With PBEsol, we obtain for Na2Pd3Se4 [Fmmm] a formation energy per atom of -0.6 eV atom⁻¹.
Calculations on cubic boron arsenide [F4̄3m] with PBEsol yield an orientation-averaged phonon thermal conductivity at 300 K of 1263 W/m-K and an orientation-averaged phonon thermal conductivity at 300 K for isotopically pure material of 1459 W/m-K. As measured, BAs (F-43m) has a thermal conductivity of 1200 W/(m K) (zincblende, single crystal, two-step CVT growth).
With LDA, we obtain for HgHf₂Ti [P4/mmm] a formation energy per atom of -0.1 eV atom⁻¹.
Calculations on KSrRhF6 [P312] with PBEsol yield an atomic volume of 16 Å3/atom.
With PBEsol, we obtain for Rb₂NaInI₄ [P2/m] (-1.5% biaxial strain in the (100) plane) a min. optical phonon freq. at Γ (imag. as negative) of 22.80 cm^-1, a mean electronic dielectric constant ε_∞ of 3.804 and a n_avg (long-wavelength limit, mean over directions) of 1.950.
Calculations on Li₃Lu₂ScPt₃Sn₃ [Imm2] with HSE06 yield a formation energy per atom of -1.1 eV atom⁻¹.
With r2SCAN+rVV10, we obtain for Hf3TiC2N2 [Pmm2] (remark: doubtful: it includes the strain energy of another functional's geometry) a formation energy per atom of -1.7 eV atom⁻¹.
Calculations on ZrTi₂Pt₃GeSi₂ [Cm] with HSE06 yield a calculated bandgap energy of 1.7 eV.
With LAK, we obtain for zinc-blende BeSe [F-43m] (-1.2% biaxial strain in the (111) plane) a calculated bandgap energy of 3.5 eV. As measured, unstrained BeSe (F-43m) has a band gap of 4.2 eV.
Calculations on Au₃Zn₂Al [Cmmm] (at 7.5 GPa) with HSE06 yield an atomic volume of 15 Å3/atom.
With PBEsol, we obtain for Y2B2O4SeS [Cm] an ε_s of 10.
With mBEEF, we obtain for LaInS2 [P63/mmc] a harmonic mean of the directional hole effective masses of 0.447 m_0.
Calculations on InLuZn [P6̄2m] with HSE06 yield a formation energy per atom of -0.4 eV atom⁻¹.
With PBEsol, we obtain for Fe₂Co₃Ge [P3̄m1] (-1% uniaxial strain along [0001]) an atomic volume of 11 Å3/atom.
With SCAN, we obtain for Cu₂Ag [Fd3̄m] (on the lattice of Cu2In) a calculated bandgap energy of 0.0 eV.
Calculations on Ba2Al [I4/mmm] with PBEsol yield a formation energy per atom of -0.1 eV atom⁻¹.
With PBEsol, we obtain for BeZn3TeS3 [Cm] a harmonic mean of the directional hole effective masses of 0.352 m_0, a Voigt–Reuss–Hill shear modulus of 36.18 GPa, a Young's modulus (Voigt–Reuss–Hill average) of 93.13 GPa, a highest zone-center phonon frequency of the computed cell of 519.0 cm^-1, a mixing enthalpy with respect to I4̄2m BeZn₃Te₄ and I4̄2m BeZn₃S₄ of 42.48 meV atom⁻¹ and an isotropic Poisson ratio (VRH) of 0.287.
With PBEsol, we obtain for titanium orthosilicate [P6₃mc] (remark: without LO-TO splitting) a highest optical phonon frequency at Γ of 1125 cm^-1.
With BEEF-vdW, we obtain for NiC2N2SeS [Cm] a formation energy per atom of 0.2 eV atom⁻¹.
Calculations on CsRbGeBr₄ [I4mm] with LDA yield a CBM effective mass of 0.19 m_0.
With MACE-MPA-0+D3(BJ) (machine-learned potential), we obtain for tellurantimony (antimony tritelluride) (remark: without LO-TO splitting) a highest optical phonon frequency at Γ of 174 cm^-1. As measured, Sb2Te3 (R-3m) has a highest zone-centre phonon of 165 cm⁻¹ (rhombohedral, Raman spectroscopy).
With SCAN0, we obtain for Pb₂Ti₃O₈ [C2/m] (+1% biaxial strain in the (010) plane) a calculated bandgap energy of 4.0 eV.
Calculations on titanium mononitride [P6̄2m] with HSE06 (remark: without LO-TO splitting) yield a highest optical phonon frequency at Γ of 764 cm^-1.
Calculations on Cs₄OI₂ [I4/mmm] with PBEsol yield a formation energy per atom of -1.5 eV atom⁻¹.